SOGGA11-X gives CoF₆Li₂Mg [R3] a computed maximum bandgap in the neighbourhood of the Fermi energy of 8.800 eV, a computed energy separation between the highest filled and lowest empty states of 8.800 eV and a highest spin moment of any atom of 2.795 μB.
AM05 predicts that a neutral Sc vacancy (site 2 of 2) in Y2Sc4AlN7 [R-3m] (42-atom cell) has a computed maximum bandgap in the neighbourhood of the Fermi energy of 0.253 eV and a computed energy separation between the highest filled and lowest empty states of 0.000 eV.
HSE predicts that nitrogen on the oxygen site (site 4 of 4) in Cu₃Nb₂O₈ [P1̄] (1 in 16) (remark: not the ground state; doubtful) has a computed maximum bandgap in the neighbourhood of the Fermi energy of 1.544 eV. Experiment gives Cu3Nb2O8 (P-1) a band gap of 2.5 eV (film, 145 nm, 295 K, UV-vis absorption edge).
GGA-PBEsol gives a neutral Y interstitial in YScN2 [C2/m] (32-atom cell) a computed maximum bandgap in the neighbourhood of the Fermi energy of 0.440 eV and a computed energy separation between the highest filled and lowest empty states of 0.000 eV.
HSE predicts that a neutral nitrogen-site vacancy in GeH₂K₃NO₃ [P1̄] (40-atom cell) has a computed maximum bandgap in the neighbourhood of the Fermi energy of 4.168 eV, a computed energy separation between the highest filled and lowest empty states of 0.393 eV, a net spin magnetic moment per cell of 1 μB and a highest spin moment of any atom of 0.034 μB.
HSE gives Na₅O₆Pu [C2/m] a computed maximum bandgap in the neighbourhood of the Fermi energy of 3.442 eV, a computed energy separation between the highest filled and lowest empty states of 3.442 eV and a highest spin moment of any atom of 1.312 μB.
B1WC gives a neutral lead-on-barium antisite in BaO₃Pb [Imma] (30-atom cell) a computed maximum bandgap in the neighbourhood of the Fermi energy of 1.001 eV and a computed energy separation between the highest filled and lowest empty states of 1.001 eV.
PBEsol+D3(BJ) gives CsH₆AsC₂Se₂ [C2/c] a computed maximum bandgap in the neighbourhood of the Fermi energy of 2.348 eV and a computed energy separation between the highest filled and lowest empty states of 2.348 eV.
HSE predicts that orthorhombic AgCNS has a computed maximum bandgap in the neighbourhood of the Fermi energy of 3.416 eV and a computed energy separation between the highest filled and lowest empty states of 3.416 eV. In experiments on AgCNS (C2/c), the band gap is 3.4 eV (powder, nanostructure, diffuse reflectance).
HSE gives Ru substituting for Si in beta-Y2Si2O7 [C2/m] (10% Ru) a computed maximum bandgap in the neighbourhood of the Fermi energy of 3.151 eV and a computed energy separation between the highest filled and lowest empty states of 3.151 eV.
HSE03 predicts that Al₃Ga₂N₅ [R3m] has a computed maximum bandgap in the neighbourhood of the Fermi energy of 3.968 eV and a computed energy separation between the highest filled and lowest empty states of 3.968 eV. In experiments on Al3Ga2N5 (alloy, P63mc), the band gap is 5.0 eV (film, 10 K, band-edge photoluminescence peak).
r2SCAN+SOC gives Ca₃O₅Si [P6₃mc] a computed maximum bandgap in the neighbourhood of the Fermi energy of 3.374 eV and a computed energy separation between the highest filled and lowest empty states of 3.374 eV.